Relaxed structures from a DFT study of interstitial P in PbZrO3 (Pbam)

They can include metastable forms and reference structures, such as a clean host or a free molecule. Learned potentials proposed many of the starting structures, and made any amorphous part.

A periodic cell (48 O, 1 P, 16 Pb and 16 Zr atoms, charge -2, net moment 1 μB), relaxed in DD-RSH-CAM:
81
Lattice="-5.9157 0 8.2202 5.9157 0 8.2202 0 11.8259 0" pbc="T T T"
O -0.203 8.895 1.914
O -0.106 11.626 2.013
Zr -1.428 1.554 2.083
O 0.59 2.401 2.068
Zr 1.315 4.412 2.068
Zr -1.473 7.283 2.094
P -1.523 4.368 2.153
O 0.3 6.219 2.212
Pb 1.739 7.388 3.841
O -1.201 1.546 4.107
O 1.483 4.134 4.108
O -1.711 7.492 4.12
O 1.248 10.17 4.109
Pb 1.24 1.72 4.236
Pb -1.081 10.368 4.298
Pb -1.532 4.346 4.844
O 2.98 5.835 5.808
O 3.073 11.74 6.03
O -2.899 11.755 6.045
O -2.98 2.875 6.063
O 2.998 2.94 6.09
O -3.006 5.897 6.054
O -0.072 11.703 6.074
Zr 4.384 1.479 6.159
O 0.077 2.897 6.227
Zr 1.456 4.478 6.226
O -0.007 5.923 6.168
Zr -1.419 7.394 6.213
O -3.154 8.707 6.174
O 2.889 8.806 6.18
O -0.22 9.016 6.226
Zr -4.345 10.408 6.207
Zr 1.631 10.365 6.161
Zr -1.491 1.409 6.254
Pb 4.323 4.53 7.759
Pb -0.997 10.33 8.141
O -1.439 1.394 8.237
O 4.728 1.587 8.207
Pb -4.67 1.74 8.215
O -4.547 4.221 8.236
O 1.818 4.537 8.208
O 4.18 7.058 8.191
O -1.782 7.443 8.231
O -4.429 10.161 8.236
O 1.286 10.378 8.178
Pb -4.178 7.734 8.283
Pb 1.743 7.557 8.494
Pb 1.342 1.612 8.62
Pb -1.429 4.312 8.72
Pb 4.557 10.337 8.71
O 0.053 3.015 9.935
O 2.971 8.958 9.928
O -0.186 5.751 10.127
O -0.01 8.881 10.083
O 3.089 11.765 10.119
O 0.134 0.119 10.176
O 2.671 2.618 10.228
O -2.711 3.13 10.246
Zr -1.53 1.408 10.327
Zr 1.623 4.542 10.317
Zr -1.374 7.412 10.274
O -3.2 8.643 10.288
Zr -4.366 10.421 10.304
Zr 1.568 10.436 10.32
O -2.968 0.007 10.374
O 2.4 6.471 10.38
O -2.965 5.807 10.529
O -1.25 1.588 12.313
O 1.483 4.26 12.317
Pb -1.857 4.497 12.254
O -1.557 7.504 12.284
O 1.373 10.148 12.304
Pb 1.324 1.793 12.591
Pb 1.729 7.502 12.574
Pb -1.116 10.335 12.715
O 0.021 11.766 14.197
O 0.17 2.804 14.33
O 0.023 5.972 14.298
O -0.143 8.959 14.319
Zr 1.4 4.529 14.408
Zr -1.488 7.425 14.357

A periodic cell (48 O, 1 P, 16 Pb and 16 Zr atoms, charge -3), relaxed in DD-RSH-CAM with forces of up to 0.16 eV/Å left:
81
Lattice="-5.9157 0 8.2202 5.9157 0 8.2202 0 11.8259 0" pbc="T T T"
P 0.007 0.005 0.013
O 0.225 2.824 1.859
O -0.218 9.002 1.864
Zr 1.414 4.508 2.082
O 0.008 5.911 2.092
Zr -1.388 7.316 2.082
O 0.003 0.006 2.802
O -1.285 1.815 4.108
Pb -1.81 4.087 4.105
O 1.656 4.373 4.099
O -1.656 7.45 4.1
Pb 1.819 7.752 4.099
O 1.286 10.024 4.107
Pb 1.126 1.459 4.207
Pb -1.117 10.382 4.202
O 0.002 0.003 5.831
O 3.206 3.113 6.035
O -3.202 8.707 6.04
O -3 0.032 6.09
O -2.752 3.096 6.105
Zr 1.43 4.509 6.138
Zr -1.416 7.331 6.136
O 2.778 8.752 6.077
O 3 11.805 6.09
Zr -1.537 1.462 6.188
O 0.232 2.804 6.247
O -0.218 9.025 6.245
Zr 1.545 10.364 6.188
Zr 4.478 1.395 6.291
O -2.925 5.92 6.299
O -0.002 5.91 6.27
O 2.948 5.896 6.258
Zr -4.476 10.434 6.294
O -1.264 1.417 8.224
Pb 1.259 1.791 8.204
Pb -4.235 1.926 8.198
O 3.875 1.935 8.232
O 1.719 4.195 8.215
Pb 4.095 4.19 8.218
O -4.203 4.413 8.227
O 4.207 7.409 8.23
Pb -4.087 7.642 8.208
O -1.707 7.64 8.216
O -3.867 9.898 8.232
Pb 4.236 9.894 8.193
Pb -1.25 10.035 8.216
O 1.275 10.416 8.224
Pb -1.838 4.549 8.375
Pb 1.813 7.299 8.475
O -2.88 5.866 10.093
O 0.023 5.93 10.088
O 2.892 5.963 10.104
Zr 4.487 1.397 10.171
O 0.207 2.828 10.18
O -0.196 8.998 10.171
Zr -4.478 10.437 10.172
Zr -1.535 1.439 10.272
O -2.727 3.11 10.265
Zr 1.437 4.458 10.328
Zr -1.43 7.358 10.326
O 2.718 8.707 10.261
Zr 1.539 10.402 10.273
O -2.999 0.025 10.36
O 3.196 3.148 10.421
O -3.182 8.694 10.428
O 3.006 11.806 10.366
O 0.005 0.001 10.607
Pb 1.116 1.473 12.299
O -1.294 1.808 12.333
O 1.633 4.411 12.344
O -1.612 7.419 12.339
O 1.304 10.019 12.333
Pb -1.112 10.341 12.305
Pb -1.812 4.099 12.416
Pb 1.814 7.729 12.416
O 0.003 0 13.652
Zr 1.44 4.543 14.383
O 0.007 5.921 14.37
Zr -1.449 7.284 14.388
O 0.229 2.816 14.572
O -0.221 9.019 14.573

A periodic cell (48 O, 16 Pb and 16 Zr atoms), relaxed in DD-RSH-CAM:
80
Lattice="-5.9157 0 8.2202 5.9157 0 8.2202 0 11.8259 0" pbc="T T T"
O -0.024 11.769 1.849
O -0.192 8.973 1.935
O 0.214 2.789 2.032
Zr 1.408 4.521 2.072
O 0.022 5.932 2.078
Zr -1.424 7.314 2.089
O -1.263 1.566 4.077
O 1.673 4.192 4.094
O -1.687 7.604 4.099
O 1.263 10.154 4.111
Pb 1.118 1.777 4.21
Pb 1.839 7.601 4.291
Pb -1.858 4.329 4.369
Pb -1.144 10.19 4.376
O -2.975 5.895 5.891
O 2.953 5.886 5.907
O -2.799 3.042 6.039
O 0.178 2.838 6.066
O -0.041 5.892 6.075
O -3.178 8.717 6.1
O 2.748 8.724 6.12
O -0.221 8.983 6.138
O -2.954 11.816 6.084
O -0.037 11.762 6.054
O 2.981 11.817 6.115
Zr -1.533 1.426 6.202
Zr 4.392 1.411 6.183
O 3.193 3.104 6.154
Zr 1.384 4.5 6.192
Zr -1.43 7.341 6.197
Zr -4.379 10.422 6.211
Zr 1.558 10.44 6.184
O -1.289 1.549 8.203
O 4.681 1.661 8.197
O -4.322 4.252 8.222
O 1.701 4.399 8.186
O 4.199 7.385 8.197
O -1.732 7.534 8.203
O -4.535 10.123 8.215
O 1.273 10.191 8.19
Pb 4.046 4.169 8.302
Pb -1.088 10.177 8.324
Pb -4.751 1.719 8.415
Pb 1.844 7.641 8.355
Pb -4.15 7.71 8.372
Pb 1.096 1.618 8.473
Pb -1.695 4.284 8.648
Pb 4.678 10.292 8.615
O 0.077 0.06 10.102
O 0.095 2.929 10.078
O 3.068 3.006 10.117
O 2.822 8.803 10.091
O 3.028 11.762 10.134
O -2.8 3.009 10.172
O -2.883 5.798 10.191
O -0.048 5.893 10.186
O -3.194 8.693 10.229
O -0.18 8.993 10.166
Zr -1.553 1.394 10.321
Zr 4.368 1.447 10.303
Zr 1.431 4.53 10.307
O 2.939 5.925 10.297
Zr -1.429 7.361 10.298
Zr -4.371 10.4 10.316
Zr 1.537 10.401 10.316
O -2.943 11.79 10.277
O -1.242 1.618 12.321
O 1.618 4.205 12.308
O -1.693 7.559 12.306
O 1.295 10.2 12.309
Pb 1.167 1.716 12.551
Pb -1.846 4.346 12.575
Pb 1.824 7.532 12.555
Pb -1.099 10.152 12.571
O -0.009 11.785 14.242
O 0.225 2.798 14.328
O -0.025 5.87 14.29
O -0.157 8.925 14.265
Zr 1.421 4.475 14.447
Zr -1.411 7.324 14.421

A periodic cell (48 O, 1 P, 16 Pb and 16 Zr atoms, charge +5), relaxed in r2SCAN with forces of up to 0.12 eV/Å left:
81
Lattice="-5.9157 0 8.2202 5.9157 0 8.2202 0 11.8259 0" pbc="T T T"
O 0.045 8.869 1.763
O 0.255 2.743 1.952
Zr 1.462 10.468 2.042
Zr 1.439 4.462 2.059
O -0.076 5.855 2.054
Zr -1.446 7.457 2.09
O -0.008 11.745 2.407
Pb -1.826 4.31 3.838
Pb 1.19 1.622 4.032
O -1.313 1.656 4.077
O 1.696 4.044 4.08
O -1.485 7.879 4.128
O 1.629 9.98 4.059
Pb -1.483 10.626 4.12
Pb 1.679 7.411 4.201
O -2.884 5.753 5.729
O 3.034 5.855 5.803
O 0.192 5.997 5.932
Zr -1.436 7.01 5.871
O -0.013 11.68 6.008
O 3.191 11.719 5.986
Zr -1.53 1.55 6.104
Zr 1.499 4.419 6.121
Zr 4.378 7.448 6.136
Zr 1.677 10.506 6.08
O -2.839 11.747 6.09
O 0.214 2.812 6.235
O 2.561 8.62 6.33
O -2.866 3.028 6.363
O 3.136 3.052 6.388
O -3.341 8.669 6.802
O -0.957 8.773 7.176
P -2.303 8.459 7.903
O 4.791 1.116 8.195
Pb -4.594 1.565 8.197
O -1.181 1.553 8.209
Pb 1.292 1.842 8.213
Pb -1.782 4.218 8.161
O 1.705 4.549 8.206
Pb 4.138 4.49 8.192
O -4.206 4.695 8.193
Pb -4.956 7.026 8.23
O -2.077 6.954 8.182
O 4.258 7.195 8.204
Pb 4.689 10.335 8.244
O 1.365 10.356 8.19
O -4.804 10.825 8.194
Pb 1.632 7.69 8.287
Pb -0.987 11.02 8.265
O -2.647 9.042 9.28
O 0.264 2.808 10.132
O 3.184 3.094 10.086
O -2.732 3.196 10.061
O 2.825 8.726 10.118
Zr 4.428 1.469 10.183
O -2.956 0.084 10.313
Zr -1.542 1.564 10.332
Zr 1.411 4.506 10.263
O 0.059 8.752 10.333
Zr 1.546 10.413 10.282
Zr -1.424 7.303 10.412
O -0.087 5.864 10.479
O 0.009 11.81 10.481
O 3.055 11.777 10.461
O 2.968 5.92 10.575
O -3.067 6.04 10.658
Pb 1.538 7.616 12.052
Pb 1.237 1.592 12.21
O -1.311 1.859 12.323
O 1.634 4.06 12.293
Pb -1.774 4.42 12.337
O -1.762 7.843 12.297
O 1.633 10.002 12.366
Pb -1.273 10.443 12.375
O 0.083 0.085 13.914
Zr 1.393 4.449 14.312
O 0.032 6.031 14.347
Zr -1.446 1.54 14.39
Zr 1.426 10.504 14.384
O -0.289 9.127 14.463
O 0.162 2.863 14.586

A periodic cell (48 O, 1 P, 16 Pb and 16 Zr atoms, charge +2, atomic moments summing to 0.7 μB), relaxed in r2SCAN with forces of up to 0.25 eV/Å left:
81
Lattice="-5.9157 0 8.2202 5.9157 0 8.2202 0 11.8259 0" pbc="T T T"
O -0.071 8.865 1.84
O 0.269 2.736 1.921
Zr 1.441 4.451 2.016
Zr -1.396 7.286 2
O -0.08 5.775 2.202
O -0.006 11.744 2.158
Pb -1.473 10.197 3.368
Pb 1.167 1.669 4.004
Pb -1.778 4.43 3.97
O -1.234 1.685 4.092
O 1.622 4.012 4.087
Pb 1.799 7.384 4.144
O -1.637 7.668 4.062
O 1.426 10.024 4.112
O -2.971 5.841 5.688
O 2.956 5.868 5.732
O -3.174 0.356 6.002
O 0.013 5.876 5.991
O -0.2 11.52 6.01
Zr 1.443 4.433 6.149
Zr -1.524 7.186 6.103
P -1.248 10.31 6.102
Zr -4.191 10.407 6.127
Zr 1.729 10.354 6.123
O 3.033 11.811 6.059
Zr -1.555 1.613 6.166
O -0.291 9.036 6.244
O 0.314 2.681 6.292
O 3.23 3.112 6.298
O -3.219 8.553 6.306
O 2.769 8.65 6.293
O -2.69 3.204 6.356
Pb 4.89 10.413 7.988
O -1.219 1.242 8.185
O 4.766 1.28 8.183
Pb -4.621 1.497 8.205
Pb 4.149 4.356 8.195
O -4.158 4.691 8.186
O 1.785 4.652 8.188
O -1.777 7.011 8.185
O 4.13 7.046 8.18
Pb -4.188 7.574 8.22
O 1.351 10.319 8.151
O -4.551 10.455 8.173
Pb 1.178 1.517 8.268
Pb -1.732 4.422 8.282
Pb 1.749 7.579 8.258
Pb -1.463 10.416 8.857
O 0.213 2.786 9.994
O -3.045 8.774 9.981
O -2.767 3.088 10.059
O 3.172 3.082 10.054
O 2.835 8.716 10.122
Zr 4.414 1.482 10.223
O -0.064 8.859 10.162
Zr 1.516 10.376 10.185
Zr -1.506 1.53 10.287
Zr 1.42 4.448 10.254
Zr -1.423 7.326 10.268
Zr -4.392 10.356 10.336
O -2.919 11.811 10.268
O -0.018 11.752 10.336
O 2.976 11.823 10.336
O -0.058 5.821 10.378
O -2.991 5.903 10.63
O 2.94 5.88 10.589
O -1.222 1.692 12.306
O 1.639 3.979 12.288
Pb 1.783 7.488 12.258
O -1.658 7.693 12.309
O 1.437 10.084 12.307
Pb 1.267 1.56 12.391
Pb -1.775 4.458 12.361
Pb -1.032 10.21 12.492
O -0.056 5.806 14.18
O -0.037 11.648 14.234
Zr -1.474 1.49 14.353
Zr 1.435 4.441 14.353
Zr -1.4 7.314 14.359
O 0.339 2.685 14.479
O -0.138 8.94 14.451

A periodic cell (48 O, 1 P, 16 Pb and 16 Zr atoms, charge -2, atomic moments summing to 0.7 μB), relaxed in r2SCAN with forces of up to 0.17 eV/Å left:
81
Lattice="-5.9157 0 8.2202 5.9157 0 8.2202 0 11.8259 0" pbc="T T T"
O -0.16 8.884 1.764
O 0.595 2.38 2.022
Zr -1.43 1.581 2.086
Zr 1.337 4.4 2.087
P -1.456 4.464 2.139
O 0.346 6.269 2.141
O -0.145 11.616 2.181
Pb 1.703 7.364 3.964
Pb 1.303 1.629 4.149
O -1.187 1.738 4.131
O 1.321 4.08 4.135
O -1.632 7.592 4.109
O 1.248 10 4.113
Pb -1.156 10.357 4.22
Pb -1.457 4.327 4.81
O 2.998 5.819 5.713
O -2.866 11.728 5.938
O 3.112 11.675 5.947
O -0.01 11.762 5.933
O -2.977 5.887 5.985
O 2.944 2.881 6.146
Zr -1.475 1.413 6.24
Zr 4.389 1.461 6.154
O -2.968 2.882 6.17
Zr 1.471 4.451 6.214
O 0.036 5.97 6.157
Zr -1.455 7.415 6.223
Zr 4.42 7.429 6.161
O -3.163 8.708 6.224
Zr 1.577 10.348 6.162
Zr -4.349 10.388 6.209
O 2.803 8.73 6.276
O -0.227 9.031 6.339
O 0.049 2.924 6.503
Pb 4.361 4.522 7.735
O -1.436 1.156 8.246
O 4.731 1.526 8.207
Pb -4.607 1.712 8.164
O -4.512 4.274 8.238
O 1.868 4.665 8.209
O 4.177 7 8.188
O -1.812 7.272 8.245
O -4.433 10.333 8.248
Pb -1.084 10.345 8.226
O 1.262 10.532 8.19
Pb 1.685 7.525 8.418
Pb -4.319 7.673 8.388
Pb 1.333 1.598 8.509
Pb -1.437 4.38 8.608
Pb 4.577 10.363 8.633
O 0.042 2.998 9.866
O 3.009 8.974 9.858
O -0.011 8.872 10.025
O 2.679 2.646 10.18
O -2.715 3.152 10.223
O -0.209 5.709 10.199
O 3.085 11.792 10.23
O 0.104 0.092 10.334
Zr -1.518 1.444 10.316
Zr 1.636 4.535 10.3
Zr 4.405 7.284 10.307
Zr -1.411 7.408 10.27
O -3.176 8.667 10.252
Zr -4.379 10.412 10.325
Zr 1.579 10.433 10.316
O 2.368 6.498 10.435
O -3.001 0.041 10.51
O -2.958 5.816 10.62
Pb -1.665 4.536 12.202
O -1.219 1.708 12.311
O 1.445 4.221 12.303
O -1.501 7.617 12.303
O 1.377 10.037 12.303
Pb 1.292 1.707 12.52
Pb 1.654 7.469 12.579
Pb -1.13 10.336 12.626
O 0.058 11.81 14.123
O 0.033 5.973 14.27
O 0.169 2.802 14.38
Zr 1.446 4.497 14.396
O -0.181 9.001 14.434
